{"compound": "Ag5LaBa2Se6", "space_group": "C2/m, monoclinic", "method": "strained cells' stresses (r²SCAN+rVV10)", "longitudinal elastic constant c_l (input to AMSET) [GPa]": 79}
{"compound": "cubic perovskite TcSrO3", "system": "double counting: following, kelvin: 600", "method": "r²SCAN+DMFT at 600 K, paramagnetic", "max. long-lived local moment m_z (DMFT, PM phase) [Bohr magnetons]": 2.44, "largest instantaneous local magnetic moment along one axis from DMFT [Bohr magnetons]": 2.70}
{"compound": "ScTiN2", "space_group": "R-3m", "method": "PBEsol", "shear elastic modulus [GPa]": 193, "elastic modulus (E) [GPa]": 463}
{"compound": "BaCsP", "space_group": "P4/nmm, tetragonal", "method": "r²SCAN+rVV10", "net magnetic moment μ [Bohr magnetons per atom]": 0.0}
{"compound": "zinc-blende InSb", "space_group": "F-43m", "measured": "volume 33.98 Å³/atom (diffraction)", "method": "r²SCAN+rVV10", "volume per atom [A^3/atom]": 35}
{"compound": "Th3Ge2", "space_group": "P4/mbm, tetragonal", "method": "r2SCAN", "bulk modulus K [GPa]": 86}
{"compound": "aluminium antimonide", "space_group": "Pm-3n, cubic", "measured": "AlSb (F-43m): electronic permittivity 10.24", "method": "r2SCAN", "electronic contribution to the dielectric constant from r2SCAN": 7.96}
{"compound": "K4Ba3Bi7O21", "space_group": "P4/mmm", "method": "r²SCAN+rVV10, for the best-conducting or the mean polarisation", "ħω at interband Im ε = 1 (best-conducting or mean polarization) [eV]": 1.89, "energy of the lowest-lying plasmon mode for the most conducting or the mean polarization [eV]": 1.55}
{"compound": "sillimanite (Al2SiO5)", "measured": "volume 10.35 Å³/atom (diffraction)", "method": "r²SCAN, at 300 K with vibrations", "phonon-corrected volume V at 300 K from the r2SCAN meta-GGA [A^3/atom]": 10.47}
{"compound": "calcite LuBO3", "space_group": "R-3c", "system": "(11-26) surface", "method": "r2SCAN", "surface energy [J m⁻²]": 1.1}
{"compound": "SrCl2F4(210)", "space_group": "Fddd, orthorhombic", "method": "r2SCAN", "surface energy [J m⁻²]": 0.2}
{"compound": "SiN2S3O14", "space_group": "P321, trigonal", "method": "BSE on r²SCAN", "nitrogen K-edge XANES linear dichroic signal [Mb]": 25.54, "energy of the first N K-edge peak below the conduction band minimum (BSE) [eV]": 6.2}